Computed values

PET-OMat-S (machine-learned potential) predicts that ordered HgS0.8Se0.2 (Imm2) has a lowest ω_opt(Γ) (< 0 if imaginary) of 24.22 cm⁻¹.

r2SCAN meta-GGA gives wolframite-type MgMoO4 a lowest ω_opt(Γ) (< 0 if imaginary) of 110.0 cm⁻¹, an average high-frequency dielectric constant of 4.490 and a polarization-averaged long-wavelength refractive index of 2.119. Experiment gives MgMoO4 (C2/m) a refractive index of 1.84 (powder, at 589 nm, greatest principal value, grain immersion in white light).

HISS+SOC gives BaRh2GeAs (I4mm) a lowest ω_opt(Γ) (< 0 if imaginary) of 81.20 cm⁻¹.

PET-OMat-S (machine-learned potential) gives Cd4Se3Te (R3m) a lowest ω_opt(Γ) (< 0 if imaginary) of 24.92 cm⁻¹.